InFeO$_{3}$ (#221) by DFT-PBE -> volume 10.9 Å³ per atom [experimental value: InFeO3 (P63/mmc): volume = 11.67 Å³/atom (296 K, diffraction)]
RbKCa$_{2}$F$_{6}$ (#225) by vdW-DF2 -> volume 18.5 Å³ per atom
Mg$_{3}$SeTe$_{2}$ (#44) by PET-MAD-S 1.6 (machine-learned potential) (remark: without LO-TO splitting) -> highest zone-center phonon frequency 286 cm⁻¹
WMo$_{3}$N$_{4}$ (#2) by DFT-PBE -> density of states within about 0.4 eV of the Fermi level 0.461 states/eV per atom
GeSSe, nanosheet, +2.4% uniaxial strain in its plane, at right angles to a shortest lattice vector, other dimensions held by DFT-r2SCAN -> energy relative to the unstrained cell 4.676 meV/atom, uniaxial stress, positive in tension 1.984 N/m
Mg$_{2}$SeTe (#160) by DFT-PBEsol -> volume 29.6 Å³ per atom
Ta$_{2}$TiC$_{3}$ (#71) by DFT-PBEsol -> density of states within about 0.2 eV of the Fermi level 0.302 states/eV per atom
Hf$_{2}$GeO$_{6}$ (#71) by DFT-r2SCAN -> volume 10.1 Å³ per atom